* Ni2Mo3O8 [P63mc, No. 186], substitutional Al on the Ni site (Al_Ni) (4-fold site), 1 out of 4: HSE06 hybrid DFT (remark: doubtful: the run may have ended in a false, metastable or unconverged electronic or spin state) total spin magnetic moment of the cell 5 μB
* scheelite cerium niobate: DFT (PBEsol) atomic volume 13.2 Å³/atom [experimental value: CeNbO4 (C2/c): volume = 13.54 Å³/atom (100 K, diffraction)]
* ordered Zr0.5Ti0.5Se2 [C2/m, No. 12]: r²SCAN+D3(BJ) (remark: doubtful: the average over energy may be far from the value at the Fermi level itself, and can even change the other way) mean density of states in a window of roughly ±0.4 eV centred on E_F 0.177 states/eV per atom
* Ti6VMoC6N2 [Pm, No. 6]: r²SCAN+SOC mean density of states in a window of roughly ±0.4 eV centred on E_F 0.341 states/eV per atom
* Ti3WAl2 [P4/mmm], Re substituting for W, 1 in 4: HSE06 hybrid DFT substitutional energy -1.04 eV
* In2Ga3P3S3 [Pm], neutral P vacancy (next to 4 Ga), 33-atom cell: LMBJ (remark: doubtful) total spin magnetic moment of the cell 0.339 μB, largest local spin magnetic moment μ_spin 0.108 μB
* Co2AuS4 [I41/amd, No. 141], substitutional Cu on the Co site (Cu_Co), 1 out of 8: r2SCAN meta-GGA mean density of states in a window of roughly ±0.4 eV centred on E_F 0.421 states/eV per atom
* RbLaTl2Br6 [R3, No. 146]: HSE06 hybrid DFT a 8.335 Å, c 21.63 Å